Calculations on MnFe3 (P4/mmm) (+2% biaxial strain in the (100) plane) with PBEsol yield a c-axis lattice parameter of 5.735 Å, a ρ of 8.437 g/cm3, an average nearest-neighbor distance of 2.420 Å, a shortest bond length from Mn to its first coordination sphere of 2.417 Å, a first-shell Mn bond distance (max.) of 2.417 Å and a lattice strain Δd/d0 of the (100) planes of -2.180 %.
With PBE, we obtain for HInO2 (Pmn21) (at 10 GPa) (remark: doubtful) a c-axis lattice parameter of 5.245 Å. When HInO2 (Pmn21) is measured, a = 3.27, b = 4.56, c = 5.26 Å (diffraction, on the paper's own axes).
Calculations on MgHgSe2 (R3m) (-2% biaxial strain in the (10-10) plane) with LDA yield a c-axis lattice parameter of 20.07 Å, a ρ of 6.052 g/cm3, an average nearest-neighbor distance of 2.554 Å, a shortest bond length from Hg to its first coordination sphere of 2.608 Å, a first-shell Hg bond distance (max.) of 2.625 Å and a lattice strain Δd/d0 of the (10-10) planes of 2.246 %.
Calculations on ScTlS2 (P63/mmc) (+2.4% biaxial strain in the (10-10) plane) with PBE yield a c-axis lattice parameter of 15.37 Å, a ρ of 5.353 g/cm3, an average nearest-neighbor distance of 2.765 Å, a shortest bond length from Tl to its first coordination sphere of 3.249 Å, a first-shell Tl bond distance (max.) of 3.284 Å and a lattice strain Δd/d0 of the (10-10) planes of -1.460 %. Experimentally, unstrained ScTlS2 (P63/mmc) has a = 3.761, c = 14.942 Å (powder).
Calculations on double perovskite strontium copper tungstate (-1.5% uniaxial strain along [100]) with PBE yield a c-axis lattice parameter of 8.778 Å, a ρ of 6.718 g/cm3, an average nearest-neighbor distance of 2.083 Å, a shortest bond length from Cu to its first coordination sphere of 1.971 Å, a first-shell Cu bond distance (max.) of 1.979 Å and an average strain perpendicular to the loading direction of 0.613 %. Measurements on unstrained Sr2CuWO6 (I4/m) find a = 5.417, c = 8.398 Å (diffraction).
Calculations on Ge2Ga2Te5 (P-3m1) (+2.4% biaxial strain in the (0001) plane) with rev-vdW-DF2 (remark: doubtful) yield a c-axis lattice parameter of 16.07 Å, a shortest bond length from Te to its first coordination sphere of 2.782 Å, a first-shell Te bond distance (max.) of 3.111 Å and a lattice strain Δd/d0 of the (0001) planes of -3.316 %.
Calculations on Cs2CuCl4 (I4/mmm) with PBEsol (remark: doubtful) yield a c-axis lattice parameter of 16.30 Å.
With PBE, we obtain for Ba3SnTi2O9 (P4/mmm) (-1% biaxial strain in the (100) plane) a c-axis lattice parameter of 12.06 Å, a ρ of 6.393 g/cm3, an average nearest-neighbor distance of 2.165 Å, a shortest bond length from Sn to its first coordination sphere of 2.019 Å, a first-shell Sn bond distance (max.) of 2.109 Å and a lattice strain Δd/d0 of the (100) planes of 0.724 %.